1. intermetallic Ta2NiAl3 (space group P6_3/mmc, hexagonal), 5 GPa: DFT-r2SCAN average volume per atom 14.2 Å^3/atom
2. intermetallic Pt7Ni2 (space group P-31m, trigonal), 2.5 GPa: MEAM (force field) average volume per atom 14.1 Å^3/atom
3. Cs2GeF2Cl4 (space group I4/mmm), +2% biaxial strain in the (001) plane: DFT (LDA) average volume per atom 25.7 Å^3/atom
4. zirconium orthosilicate (ZrSiO4) (space group P6_3mc, hexagonal): DFT-PBEsol average volume per atom 23.4 Å^3/atom; vs experiment: ZrSiO4 (I41/amd): volume 10.90 Å³/atom (diffraction)